Within the Hubbard-I limit (on PBEsol, with multiplets scaled to measurement), Ho4In2O9 (Cmc21) is found to have a Hubbard-I f-ion valence of 3 and a VB → f electron transfer energy in the Hubbard-I limit of 6.0 eV.